Calculated properties

ordered Cd₀.₅Zn₀.₅Se (P-4m2, tetragonal) | DD-RSH-CAM with spin-orbit coupling | calculated electronic band gap: 2.01 eV [experiment: Cd0.5Zn0.5Se (alloy, F-43m): band gap 2.1 eV (experimental value quoted from Adachi's 2009 compilation)]
MgO: MgO with 2 B and 1 N added, and 1 Mg and 1 O removed, in charge state +1, structure 0b3aa1 | r²SCAN | E_rel (start = 0): -5.87 eV
Yb₂MgSi₂ (P4/mbm, tetragonal), (110) face | r2SCAN+rVV10 | E_vac − E_F: 3.52 eV
Ca₂(PF₆)₂ClF (P-1, triclinic), site: Ca2 | a calculation of Ce³⁺'s light (PBEsol ΔSCF and a learned potential's force constants) | spectral width of each of the two Ce³⁺ luminescence bands at T = 300 K: 201 meV
tellurium chloride pentafluoride (P1, triclinic) | r2SCAN+rVV10 | heat of formation: -1.95 eV/atom
CaThIr (F-43m, cubic), (110) face | r2SCAN+rVV10 | surface energy per unit area: 1.02 J m⁻²
Ni(aminopyrazine)[Pd(CN)4] at −0.2% strain | The DFT code (rVV10) | SO₂ binding energy (BE): 75.2 kJ mol⁻¹ | calculated density: 1.59 g/cm3 | pore limiting diameter: 4.0 Å | void fraction: 48.7 %
Si(SMe)4, 450 °C | B3LYP-D3(BJ) energies with OrbMol vibrations in transition-state theory | log10 of the selectivity toward oxide: -1.05
dicalcium phosphate (P-1, triclinic) | r²SCAN | magnetic moment: 0.00 μ_B/atom
Y2Fe (I4/mcm) | GGA-PBE | volume: 24.0 Å^3/atom
RbPd₅Pb₃ (P4/mmm, tetragonal) | r²SCAN | magnetic moment: 0.00 μ_B/atom
LaY₂O₃Br₃ (C2/m, monoclinic) | r²SCAN | volume: 22.8 Å^3/atom
U₂RuC₂ (I4/mmm, tetragonal), spin-unpolarized | r²SCAN | heat of formation: -0.28 eV/atom
Lu₂Ru₂Al (Immm, orthorhombic), (001) face | r²SCAN | surface energy per unit area: 1.41 J m⁻²
Th3C2NF (R-3m) | r²SCAN | calculated smallest direct band-gap energy E_g,dir: 1.48 eV
Na₃ErCl₆ (P-3c1, trigonal) | r2SCAN+rVV10 | heat of formation: -2.37 eV/atom